Simulation summary

Crystal; Symmetry; System; Method; Volume [Å³/atom]; experimental value
trigonal Mg3CdZn2O6; P3m1; -; SevenNet-l3i5 (machine-learned potential); 13.0; -
orthorhombic TiPdSi2; Pmc21; under biaxial strain of -2% in the (010) plane; PET-MAD-S 1.6 (machine-learned potential); 14.5; -
cubic IrNiSi; F-43m; -; r2SCAN; 13.9; -
cubic elemental antimony; Fm-3m; -; MACE-MPA-0 (machine-learned potential); 27.1; volume 24.49 Å³/atom (diffraction)
monoclinic ordered Sc0.5In0.5N; Pm; -; PET-OMat-S (machine-learned potential); 12.3; -
trigonal In2GaAsSb2; P3m1; -; PBE; 32.3; -
rhombohedral Rh3Pb2Te2; R-3m; -; r2SCAN; 22.1; -
cubic TbMn4Co3O12; Im-3; -; PBE+U; 10.3; -